Task: estimate the HSE06+BSE result for Al2TeO6 in P-31m.
Answer: binding energy E_bind of the lowest momentum-direct exciton 0.475 eV, lowest dipole-allowed exciton energy 3.285 eV and refractive index at λ = 589 nm from the Bethe–Salpeter equation 1.941

Task: estimate the r2SCAN0 result for monoclinic Cu2GeS3 in Cc.
Answer: calculated energy band gap 2.26 eV
When it is measured, the band gap is 1.59 eV (exciton photoluminescence).

Task: estimate the HSE06 result for NiTa3 in Cmmm (P = 8 GPa).
Answer: calculated energy band gap 0.00 eV

Task: estimate the PBEsol result for Co2Hf3NiSi3 in P3m1.
Answer: D(E) averaged from about 0.2 eV below to about 0.2 eV above EF 0.367 states/eV per atom

Q: What does HSE06 give for Ba2BiTaO6 in C2/m (+0.75% uniaxial strain along [001])?
A: The strong-absorption onset (α = 10 μm⁻¹) is 4.284 eV, the reflectivity at 589 nm is 13.82 %, the index of refraction at 589 nm is 2.183, the k (589 nm) is 0.000, the index of refraction at 193 nm is 2.621 and the k (193 nm) is 1.088.

Q: What does r2SCANh give for CaO3Se in P21/c (under biaxial strain of -1.5% in the (010) plane)?
A: The calculated energy band gap is 5.60 eV.

Task: estimate the r2SCAN result for FeIrTaTi in F-43m.
Answer: cell volume per atom 14.9 Å3/atom

Q: What does r2SCAN give for Be8Ta3Zr in Fmmm?
A: The enthalpy of formation is -0.21 eV/atom.

Q: What does r2SCAN give for CuGa2PtSr in P4/nmm (under biaxial strain of +1% in the (001) plane)?
A: The elastic strain energy is 0.835 meV atom⁻¹ and the mean in-plane normal stress in the tension-positive convention is 0.626 GPa.

Task: estimate the MACE-MPA-0 (machine-learned potential) result for ordered K0.6Na0.4Br in I4/mmm.
Answer: bulk modulus 16 GPa

Task: estimate the PET-OMAD-S (machine-learned potential) result for Al2C3Ti5 MAX phase (+2% [11-20] uniaxial strain).
Answer: elastic strain energy 4.090 meV atom⁻¹ and uniaxial tensile stress (negative in compression) 5.066 GPa

Task: estimate the PBEsol result for Ni3PtSi2 in P-6m2 (P = 4.5 GPa).
Answer: D(E) averaged from about 0.2 eV below to about 0.2 eV above EF 0.541 states/eV per atom